## MgZnO2 in Pmn21, +3% uniaxial strain along [010]
DFT (PBE) results
computed smallest direct gap: 1.730 eV
measured: MgZnO2 (alloy, P63mc): band gap = 4.5 eV (film)

## B₂NP in Cmm2, at 1 GPa
PBEsol0 results
computed smallest direct gap: 2.489 eV

## ZrSi₂O₆ in C222, +1.5% biaxial strain in the (001) plane
PBE0@PBE results
computed smallest direct gap: 7.708 eV

## NbTaO₅ in P2₁/m, +1.6% biaxial strain in the (001) plane, other dimensions held
HSE06@PBE results
computed smallest direct gap: 4.901 eV